Task: estimate the SevenNet-l3i5 (machine-learned potential) result for Cs4GaNbBr12 (R-3m).
Answer: bulk modulus B_0 7 GPa

Task: estimate the LAK result for KCdI3 (Pm-3m) (constrained to the KGeI3 lattice).
Answer: calculated E_g^dir 1.012 eV

Task: estimate the HSEsol result for Ba2TiPbO6 (Amm2).
Answer: calculated E_g^dir 2.385 eV

Measurements on HfSe2 (P-3m1) at ambient pressure find a band gap of 1.1 eV.
Task: estimate the hybrid DFT (HSE06) result for CdI2-type HfSe2 (under an applied pressure of 4 GPa) (remark: doubtful: the step to a band edge, which was taken from another method's bands, may not hold here).
Answer: calculated energy gap 0.5 eV

Task: estimate the DFT (r2SCAN) result for MnFe5 (P-3m1) (-1.5% (0001) biaxial strain).
Answer: net magnetic moment μ 2.0 μ_B/atom

Task: estimate the MACE-MPA-0 (machine-learned potential) result for TiAlN2 (Pmmn).
Answer: ΔH_f -1.4 eV/atom

Q: What does DFT (PBEsol) give for GaAl2P3 (I-4m2) (constrained to the GaAl2As3 lattice)?
A: The calculated energy gap is 1.5 eV.

Q: What does DFT (LDA) give for ordered Hf0.5Zr0.5Mn2 (P63mc) (ferromagnetic) (remark: doubtful)?
A: The net magnetic moment μ is 0.0 μ_B/atom.

Task: estimate the DFT (PBEsol) result for Na6GeTe (Pmmm).
Answer: calculated energy gap 0.0 eV

Task: estimate the DFT (PBE) result for SnCdS2 (R-3m) (remark: doubtful: it includes the strain energy of another functional's geometry).
Answer: ΔH_f -0.4 eV/atom

Task: estimate the DFT (PBEsol) result for ordered Sc0.5In0.5N (P4/mmm).
Answer: elastic stiffness constant C33 315.4 GPa and elastic stiffness constant C44 130.1 GPa

Q: What does DFT (r2SCAN) give for ordered PbZr0.5Ti0.5O3 (P4mm)?
A: The mean atomic volume is 14 A^3/atom.

Q: What does DFT (PBEsol) give for NbSiC2 (P3m1) (uniaxial [11-20] strain of +1%)?
A: The mean atomic volume is 12 A^3/atom.

Q: What does DFT (PBE) give for MoRu (P-6m2)?
A: The DOS near E_F (about ±0.2 eV) is 0.893 states/eV per atom and the mean Fermi speed is 5.123 10⁵ m/s.

In the lab, CuGaO2 (rhombohedral delafossite, R-3m) shows a highest zone-centre phonon of 729 cm⁻¹ (Raman spectroscopy).
Task: estimate the SevenNet-0 (machine-learned potential) result for CuGaO2 (P3m1) (remark: without LO-TO splitting).
Answer: highest phonon wavenumber at q = 0 (without LO–TO splitting) 563 cm^-1

Task: estimate the WC result for TiVN2 (Pmm2).
Answer: DOS near E_F (about ±0.2 eV) 0.790 states/eV per atom and mean Fermi speed 2.136 10⁵ m/s

Q: What does DFT (PBEsol) give for ordered Si0.375Ge0.625 (P3m1)?
A: The ΔH_f is 0.0 eV/atom.

Q: What does PBE0@PBE give for Na3WN3 (Cc) (+1.5% (010) biaxial strain)?
A: The calculated energy gap is 3.5 eV.

Task: estimate the DFT (PBEsol) result for NbMoN2 (P-3m1).
Answer: mean atomic volume 10 A^3/atom

Q: What does DFT (PBEsol) give for Li2FeO2 (P-3m1) (constrained to the Li2MnO2 lattice)?
A: The calculated energy gap is 0.0 eV.

Q: What does rev-vdW-DF2 give for a 2D sheet of ordered W0.5Mo0.5Se2?
A: The electron affinity is 3.9 eV.

When unstrained CaH2O2 (CdI2 type, P-3m1) is measured, a = 3.59, c = 4.91 Å. When unstrained CaH2O2 (portlandite (CdI2 type), P-3m1) is measured, the density is 2.2415 g/cm³ (299 K, X-ray density).
Task: estimate the PBE+D3(BJ) result for portlandite CaH2O2 (+3% (0001) biaxial strain).
Answer: length of lattice vector a 3.696 angstrom, c lattice constant 4.678 angstrom, crystallographic density D_x 2.224 g/cm^3, average nearest-neighbor distance 1.260 angstrom, d_min(H–first shell) 0.974 angstrom and longest H bond length in the first coordination shell 0.974 angstrom

Task: estimate the DFT (PBE) result for CoPtMnNi (P4mm).
Answer: DOS near E_F (about ±0.2 eV) 1.459 states/eV per atom, mean Fermi speed 1.944 10⁵ m/s, spin polarization near the Fermi level -3.55 %, maximum spin magnetic moment on a single atom 2.889 μ_B, unscreened plasma energy averaged over polarisation directions 4.574 eV and ab-plane unscreened plasma frequency 4.663 eV

Q: What does DFT (PBE) give for BaCuSnTe4 (I-4)?
A: The DOS near E_F (about ±0.2 eV) is 0.596 states/eV per atom.